## Ba5ZnCd5 in Amm2, +2% biaxial strain in the (001) plane
SevenNet-0 (machine-learned potential) results
V/N: 37.2 Å3/atom

## stannite-type Cu2HgSnSe4, +2% (001) biaxial strain
DFT-PBEsol results
V/N: 24.5 Å3/atom
expt.: unstrained Cu2HgSnSe4 (I-42m): volume = 24.25 Å³/atom (diffraction)

## silicon dioxide in P21/c, -3% (001) biaxial strain
non-SCC DFTB (tight binding) results
V/N: 14.5 Å3/atom
expt.: unstrained SiO2 (P3221): volume = 12.55 Å³/atom (diffraction)

## MoFeIr2 in P4/mmm, -2.4% [001] uniaxial strain
DFT-PBEsol results
V/N: 13.2 Å3/atom

## Cu13Co2 in C2/m
EAM (force field) results
V/N: 11.7 Å3/atom

## PbCdS2 in P3m1, at 2 gigapascals
DFT-PBEsol results
V/N: 27.9 Å3/atom

## Pd2AgCu3 in P4/mmm
MACE-MPA-0 (machine-learned potential) results
V/N: 14.2 Å3/atom

## Ti7Bi in I4/mmm
DFT-r2SCAN results
V/N: 18.2 Å3/atom

## Ba2AlSnP in P21/m
PET-OMat-S (machine-learned potential) results
V/N: 35.8 Å3/atom

## Sc3AlO in Pm-3m, +1.5% biaxial strain in the (111) plane
r²SCAN-L results
V/N: 17.0 Å3/atom

## RuAuF6 in R-3m
SevenNet-0 (machine-learned potential) results
V/N: 13.2 Å3/atom

## Mn3CoGa4 in P4/mmm
DFT-PBEsol results
V/N: 12.5 Å3/atom

## InGa6As7 in R3m
DFT-PBEsol results
V/N: 23.5 Å3/atom

## CdI2-type vanadium(IV) telluride, -3% (0001) biaxial strain
DFT (LDA) results
V/N: 22.5 Å3/atom
expt.: unstrained VTe2 (C2/m): volume = 24.47 Å³/atom (diffraction)

## PbCd2SSe2 in Imm2
BEEF-vdW results
V/N: 32.7 Å3/atom

## TiMoReS6 in Cm, +1.2% [100] uniaxial strain
rev-vdW-DF2 results
V/N: 17.9 Å3/atom

## InB3N4 in Amm2, -0.75% (010) biaxial strain
DFT-PBEsol results
V/N: 9.6 Å3/atom

## Nb3B4 in Immm, +2% (100) biaxial strain
PET-OMat-S (machine-learned potential) results
V/N: 10.9 Å3/atom
expt.: unstrained Nb3B4 (Immm): volume = 10.97 Å³/atom (diffraction)

## Nb11V in Cmmm
HSE12s results
remark: doubtful: it relaxed to a cell whose proportions differ from the given one's by over 8%
V/N: 17.5 Å3/atom

## CCl3F3Ge in C2/m, +1% uniaxial strain along [100]
r²SCAN+D3(BJ) results
V/N: 21.8 Å3/atom

## SrPb2SnTe3S in Pm
DFT-r2SCAN results
V/N: 33.7 Å3/atom

## In3AlGaPAs4 in C2, -1.5% biaxial strain in the (100) plane
DFT-r2SCAN results
V/N: 25.1 Å3/atom

## SnSSe in Pmn21
rev-vdW-DF2 results
V/N: 24.7 Å3/atom

## Mo2VSe2Te4 in P3m1
r²SCAN+rVV10 results
V/N: 24.8 Å3/atom